Benchmark for GdCu(SeO3)2Cl (P-1)

Volume
- calculated, DFT-r2SCAN: 15.38 Å³/atom
- calculated, r²SCAN+U: 15.37 Å³/atom
- lab: 15.25 Å³/atom (diffraction)